cubic GeMg<sub>2</sub>, (311)-oriented surface, 13.4 Å thick film / DFT (PBEsol) / work function φ: 3.86 eV
GeO<sub>6</sub>PbTi<sub>2</sub> [I4mm, #107] / DFT (PBE) (remark: doubtful: the cell and its end members may not have kept one structure) / enthalpy of mixing ΔH<sub>mix</sub> from the P4mm end members PbTiO<sub>3</sub> and GeTiO<sub>3</sub>: -20.49 meV/atom
Te<sub>2</sub>Ti [C2/m, #12] / PBE+D3(BJ) / volume: 25.1 Å^3/atom; vs measured: Te2Ti (P-3m1): volume = 26.76 Å³/atom (diffraction)
YInSSe2, Ca substituting for Y in a sheet, 25% Ca / DFT (PBEsol) (remark: doubtful: the moment doesn't fit the electron count, so bands are partly filled on this k-mesh) / net μ<sub>spin</sub> per cell: 0.552 μB / largest atomic spin magnetic moment: 0.028 μB